DFT results

Formula, Symmetry, System, Theory, Remark, Result, lab value
ZnAuLa2Si2, P-6m2, -, SOGGA, -, E_form -0.76 eV atom⁻¹, -
In2O, -, sheet, SevenNet-l3i5 (machine-learned potential), doubtful: it includes the strain energy of another functional's geometry, E_form -0.50 eV atom⁻¹, -
elemental gallium (Ga), Cmcm, -, r2SCAN, -, unit cell dimension a 2.701 Å; cell parameter along the b axis 7.986 Å; c-axis lattice parameter 3.360 Å; crystallographic density Dx 6.389 g/cm³; average nearest-neighbour interatomic distance 2.701 Å; average distance between Ga and its 8 nearest neighbours 2.779 Å, "a = 2.9, b = 8.13, c = 3.17 Å (257 K, diffraction, on the paper's own axes); Ga (orthorhombic, A11, Cmce): density 5.907 g/cm³"
bismuth orthoniobate (BiNbO4), Cmc21, -, r2SCAN, -, unit cell dimension a 3.916 Å; cell parameter along the b axis 15.09 Å; c-axis lattice parameter 5.635 Å; crystallographic density Dx 7.297 g/cm³; average nearest-neighbour interatomic distance 2.013 Å; average distance between Bi and its 7 nearest neighbours 2.464 Å, BiNbO4 (phase not stated): density 7.297 g/cm³ (from XRD lattice parameters)